DFT results

With rVV10, we obtain for O6Pd2SeTe (space group Cm, #8) (uniaxially strained by +1% along [010]) (remark: doubtful) an electron effective mass m* of 1.04 m_e. Calculations on rutile-type F2Pd with r2SCAN (remark: doubtful: a missing or small moment may come from starting with too little spin, or none) yield a crystal density of 5.932 g/cm^3, a mean nearest-neighbor separation of 2.035 Å, a lattice parameter a of 4.759 Å, a lattice constant c of 3.570 Å and an average Pd-site bond length (6 nearest neighbors) of 2.162 Å. Experimentally, F2Pd (P42/mnm) has a density of 5.76 g/cm³ (tetragonal, 298 K) and a = 4.931, c = 3.367 Å (rutile). With rev-vdW-DF2, we obtain for Cl2HK (space group P2_1/m, #11) a direction-averaged hole mass mh (harmonic mean) of 2.118 m_e, a Hill shear modulus of 5.45 GPa, an E_Hill of 13.75 GPa and a ν (Hill average) of 0.261. Calculations on HfZrI4Cl2 (space group C2) (-1% biaxial strain in the (001) plane) with rev-vdW-DF2 yield a strain energy per atom of 0.698 meV atom⁻¹ and a direction-averaged in-plane stress σip (positive for tension) of -0.254 GPa. Calculations on Fe2PtAl3 (space group P4/mmm) (+1% uniaxial strain along [100]) with SOGGA yield a calculated band-gap energy of 0.00 eV. With LAK, we obtain for AlCu4 (space group P2_13, #198) (remark: doubtful) an electronic density of states near the Fermi level (within about 0.4 eV) of 0.281 states/eV per atom. With r2SCAN, we obtain for Zn7CuO8 (space group P4/mmm) a calculated band-gap energy of 0.00 eV. Calculations on Ge2SnCl7F (space group Cm) with LDA (remark: doubtful: it includes the strain energy of another functional's geometry) yield an E_form of -1.18 eV/atom. With LAK, we obtain for AuMgPtTa (space group I-4m2, #119) (remark: doubtful: it includes the strain energy of another functional's geometry) an E − E(P4mm ordering) of 8.841 meV atom⁻¹. Calculations on CdGe2Mn3 (space group P6/mmm, #191) with HSE06 (remark: doubtful: it includes the strain energy of another functional's geometry) yield an E_form of 0.30 eV/atom. With r2SCAN, we obtain for auricupride (AuCu3) a mean atomic volume of 13.1 Å^3/atom. Measurements on it find a volume of 13.08 Å³/atom (diffraction). With PBEsol, we obtain for FeGe4S2Te3 (space group Cm, #8) a mean atomic volume of 21.9 Å^3/atom. With r2SCAN, we obtain for a freestanding sheet of ordered Hf0.5Zr0.5STe (uniaxially strained in-plane by +0.5%, normal to a shortest lattice vector) a lattice parameter a of 3.808 Å, a lattice constant b of 6.632 Å, a mean nearest-neighbor separation of 2.659 Å, a vertical distance between the top and bottom atoms of 3.748 Å, a distance from sulfur to the closest atom in its first coordination shell of 2.535 Å and a longest S–neighbour distance in the first coordination sphere of 2.586 Å. With PBEsol, we obtain for IrPt (space group Pm-3m, #221) a crystal density of 21.64 g/cm^3, a mean nearest-neighbor separation of 2.682 Å, a lattice parameter a of 3.097 Å and a closest interatomic contact involving platinum of 2.682 Å. With LDA, we obtain for YFe2GeP (space group I4mm) (+1.2% uniaxial strain along [110]) a calculated band-gap energy of 0.00 eV. With LDA, we obtain for Sr2ZrNi3Sb4 (space group P-4m2) a calculated band-gap energy of 0.00 eV. Calculations on AgCHfNb (space group P2/m, #10) with r2SCAN+SOC yield an E_form of -0.45 eV/atom. With r2SCAN, we obtain for C2Cr3MoNb (space group Cm, #8) (uniaxially strained by +1% along [001]) (remark: doubtful: the average over energy may be far from the value at the Fermi level itself, and can even change the other way) an electronic density of states near the Fermi level (within about 0.2 eV) of 0.593 states/eV per atom. With r2SCAN, we obtain for Cl2HfSe (space group R3m, #160) a direction-averaged hole mass mh (harmonic mean) of 0.688 m_e. Calculations on P (space group Pm-3m, #221) with LDA (remark: doubtful: it includes the strain energy of another functional's geometry) yield a relative energy E_rel (reference: Pa-3 structure) of -1097 meV atom⁻¹. With HSE06+D3(BJ), we obtain for C6H4S4 (space group P2_1/c, #14) (6 GPa) a calculated smallest direct gap of 1.639 eV. Calculations on CuAgB2Se4 (space group I-4) (+0.5% biaxial strain in the (001) plane) with r2SCAN yield a mean atomic volume of 18.1 Å^3/atom. With HSE06, we obtain for ordered Li0.5Na0.5BiTe2 (space group Cmmm, #65) a calculated band-gap energy of 0.00 eV. With PET-OMat-S (machine-learned potential), we obtain for Ni4Pt3 (space group R3, #146) a bulk modulus of 211 GPa.